Computed values

| Crystal | Symmetry | Case | lab value | Theory | Remark | Result |
|---|---|---|---|---|---|---|
| potassium nitrate phase IV | - | biaxially strained by +3% in the (001) plane, cell otherwise fixed | - | HSE06@PBE | - | calculated band gap 5.04 eV |
| AgBi2SbSn2 | No. 187 | - | - | PET-OMat-S (machine-learned potential) | - | formation energy 0.16 eV/atom |
| K2PtBr4 | P4/mmm | +2.4% biaxial strain in the (001) plane | - | r²SCAN | - | mean electron effective mass 0.79 m_e |
| Fe6MnNi | No. 123 | - | - | MACE-MPA-0 (machine-learned potential) | - | volume 11.7 Å³/atom |
| Hf2N5Ti2Zr | No. 44 | - | - | LAK | - | calculated band gap 0.00 eV |
| Ge2InScTe5 | No. 156 | biaxially strained by +1% in the (0001) plane, cell otherwise fixed | - | PBE | - | density of states at the Fermi level 0.098 states/eV per atom |
| Sc5GaN6 | P-6m2 | - | - | PBEsol | - | formation energy -1.68 eV/atom |
| EuIn2Si2 | P4mm | +2.4% uniaxial strain along [001] | - | PW91 | - | net magnetic moment 1.40 μB/atom |
| rutile germanium dioxide | - | 12 GPa | - | PBE+SOC | - | hole mass (harmonic mean over directions) 1.246 m_e |
| YGaN2 | P-4m2 | +0.75% uniaxial strain along [001] | - | PBE | - | lattice constant a 3.490 Å; lattice constant c 4.919 Å; density 5.174 g/cm³; mean distance to the nearest neighbour 2.092 Å; shortest distance from Ga to its first shell of neighbours 2.045 Å; longest distance from Ga to its first shell of neighbours 2.045 Å |
| AlAsGaN | No. 156 | keeping the GaAlNP lattice | - | PBEsol | - | mean distance to the nearest neighbour 2.046 Å; mean distance from the As site to its 4 nearest neighbours 2.314 Å |
| Fe3MnPt2 | No. 123 | - | - | PET-OMat-S (machine-learned potential) | without LO-TO splitting | highest zone-center phonon frequency 265 cm-1 |
| Hf2NiRu | No. 123 | -1% (001) biaxial strain | - | LDA+SOC | doubtful: the k-mesh, or the interpolation on it, may be too coarse | density of states within about 0.2 eV of the Fermi level 0.719 states/eV per atom |
| 3R-indium monoselenide | - | +1% (0001) biaxial strain | unstrained InSe (rhombohedral, R3m): band gap 1.32 eV (indirect) | LDA | doubtful: the gap is so narrow that the bands may be crossed or inverted | calculated band gap 0.08 eV |
| W | Im-3m | - | bulk modulus 311 GPa (bcc, single crystal, 300 K, adiabatic) | rSCAN | - | bulk modulus 331 GPa |
| CaCo2LaO6 | No. 225 | - | - | PBEsol | - | formation energy -2.09 eV/atom |
| TiSiC2 | P-4m2 | - | - | rVV10 | doubtful: it includes the strain energy of another functional's geometry | formation energy -0.08 eV/atom |
| TiTa2IrCo8 | Cm | -1% biaxial strain in the (001) plane | - | PET-OMat-S (machine-learned potential) | - | volume 12.1 Å³/atom |
| beryllium chloride | No. 164 | uniaxially strained by +0.8% along [1-100] | unstrained BeCl2 (phase not stated): density 1.9 g/cm³ (specific gravity) | PBE+D3(BJ) | - | lattice constant a 3.249 Å; density 2.540 g/cm³; mean distance to the nearest neighbour 2.242 Å; shortest distance from Cl to its first shell of neighbours 2.242 Å; longest distance from Cl to its first shell of neighbours 2.271 Å; mean transverse strain -0.223 % |
| In3O6Sc | No. 146 | - | - | MACE-MPA-0+D3(BJ) (machine-learned potential) | - | bulk modulus 163 GPa |
| In2LaN5Sc2 | No. 160 | keeping the YSc2In2N5 lattice | - | PBE | - | calculated band gap 0.85 eV |
| GaInPSb | No. 25 | - | - | LDA | - | volume 26.2 Å³/atom |
| In8SSeTe6 | No. 35 | - | - | PBE | - | lattice constant a 7.133 Å; lattice constant b 12.08 Å; lattice constant c 12.10 Å; density 5.717 g/cm³; mean distance to the nearest neighbour 2.931 Å; shortest distance from In to its first shell of neighbours 2.521 Å |
| ClO3Rb | No. 160 | - | volume 17.51 Å³/atom (diffraction) | PBE | - | volume 19.6 Å³/atom |